Computed values

Crystal, Space group, System, Method, Remark, Result, observed
triclinic MgGaAt5, P-1, -, r2SCAN+rVV10, -, formation energy -0.6 eV per atom, -
zinc-blende InAs, F-43m, -, r2SCAN+rVV10, -, bulk modulus 60 GPa, bulk modulus = 57.9 GPa (from measured elastic constants)
tetragonal TlInSe2, I4/mcm, -, an optimally tuned hybrid with spin-orbit coupling, -, calculated band gap 1.1 eV, "band gap = 1.21 eV (single crystal, indirect)"
tetragonal Hg3BeS4, P4_2/mcm, -, r2SCAN+rVV10, -, density 5.61 g/cm³; energy above competing phases 280 meV/atom; cohesive energy 2.51 eV/atom, -
orthorhombic Co2Sn2Ge, Fmmm, -, DFT-r2SCAN, -, density 8.81 g/cm³; energy above competing phases 94 meV/atom; cohesive energy 3.92 eV/atom; states at Fermi level 0.30 per eV per atom, -
hexagonal ZrTiCr2Ge2, P-62m, "double counting: fixed, bands: pbesol, kelvin: 600", PBEsol+DMFT at 600 K with a fixed double counting, -, "magnetic ions' share of the states at the poorer edge of the gap by DMFT, taken as 0 if there is no gap or a wide band sets it 0.00 %", -
Mg3MoN4, Pmn21, -, DFT-HSE06, -, calculated band gap 4.3 eV, -
ClF·HF, P21, -, DFT-HSE06, -, calculated least direct gap 4.07 eV, -
orthorhombic YCu2Si, Cmcm, NSP calculation, DFT-r2SCAN, -, formation energy -0.4 eV per atom, -
tetragonal Cr2CoNi2Be20Al5, I-4m2, -, DFT-r2SCAN, -, largest atomic moment 2.34 μB; magnetisation 0.19 T; size of the spin polarisation at Fermi level 57 %; lead of parallel spins over the best other order 6 meV per magnetic atom, -
orthorhombic scandium oxide bromide, Pmmn, -, DFT-HSE06, -, calculated least direct gap 4.90 eV, -
orthorhombic CaOs2O6, Pnma, -, r2SCANh, -, formation energy -1.7 eV per atom, -
SrGa2O3Cl2, P-3, -, r2SCANh, -, volume 16 Å³ per atom, -
tetragonal Ba5TeS4, I4/m, -, r2SCAN+rVV10, -, magnetic moment 0.0 μB per atom, -
monoclinic K6Ag6BrF23, Cm, -, DFT-r2SCAN, -, density 3.73 g/cm³; energy above competing phases 42 meV/atom; cohesive energy 3.06 eV/atom, -
orthorhombic CoInSn2, Immm, -, DFT-r2SCAN, -, calculated band gap 0.0 eV, -
tetragonal dialuminum trisulfide, I-42d, -, DFT-r2SCAN, -, shear modulus 1 GPa; Young's modulus 3 GPa, -
cubic Sr2Si, Fm-3m, (111) surface, DFT-r2SCAN, -, ionization energy 2.5 eV, -
spinel LiCr2O4, -, -, r2SCAN+U, -, formation energy -2.3 eV per atom, -
rhombohedral NbMoC2, R-3m, -, DFT-r2SCAN, -, formation energy -0.3 eV per atom, -
rhombohedral GaTc3O12, R3, NSP calculation, DFT-r2SCAN, -, volume 12 Å³ per atom, -
tetragonal HfMo2Mn, P4/nmm, -, DFT-r2SCAN, -, magnetic moment 0.0 μB per atom, -
Ti2AsF, P21/m, -, r2SCAN+rVV10, the magnetic order is undecided, magnetic moment 0.0 μB per atom, -
BaSnSb2S6, P-1, -, DFT-r2SCAN, -, magnetic moment 0.0 μB per atom, -